Simulation summary

Within TM, AsHfSb (P4/nmm) is found to have an average volume per atom of 21.3 A^3/atom. Within MACE-MPA-0 (machine-learned potential), Ca2AuGa3 (Cm) (-0.8% uniaxial strain along [001]) is found to have an average volume per atom of 21.8 A^3/atom. Within LDA, Ga2S3TeTl2 (P3m1) (at 2 gigapascals) is found to have an average volume per atom of 24.1 A^3/atom. Within SevenNet-0 (machine-learned potential), Ag3CoLa2Si4 (C222) (remark: not the ground state) is found to have an average volume per atom of 19.1 A^3/atom. CuPt4 (I4/m) was studied in MS-PBEl, where its average volume per atom equals 14.3 A^3/atom. Within LDA, silicon monophosphide (SiP) (P-3m1) (-2% (0001) biaxial strain) is found to have an average volume per atom of 19.4 A^3/atom. As measured, unstrained SiP (Cmc21) has a volume of 20.64 Å³/atom (293 K, diffraction). C4Si3Ti (P-4m2) (at 4 gigapascals) was studied in WC, where its average volume per atom equals 10.9 A^3/atom. Within HSE06, Cu3LiS4Ti (P-43m) is found to have an average volume per atom of 18.7 A^3/atom. Within PET-MAD-S 1.6 (machine-learned potential), Hg2S2Te3Zn3 (R3m) is found to have an average volume per atom of 27.4 A^3/atom. Within HSE06, Cs2H4Pt (I4/mmm) is found to have an average volume per atom of 24.7 A^3/atom. Within PBEsol, GeSi5 (Imm2) (at 2 gigapascals) is found to have an average volume per atom of 20.0 A^3/atom. Ca2Co3La4Ni (Cm) was studied in PBEsol, where its average volume per atom equals 24.7 A^3/atom. Within LDA, Sr3GeO5 (P-43m) (at 20 GPa) is found to have an average volume per atom of 13.7 A^3/atom. BaGeIn4Si2 (P4/mmm) was studied in PET-OMat-S (machine-learned potential) (remark: doubtful: it relaxed to a cell whose proportions differ from the given one's by over 8%), where its average volume per atom equals 27.2 A^3/atom. AlGa2In2P5 (R3m) was studied in PET-OMAD-S (machine-learned potential), where its average volume per atom equals 22.3 A^3/atom. Within PBEsol, MgSe2 (I4/mcm) is found to have an average volume per atom of 20.5 A^3/atom.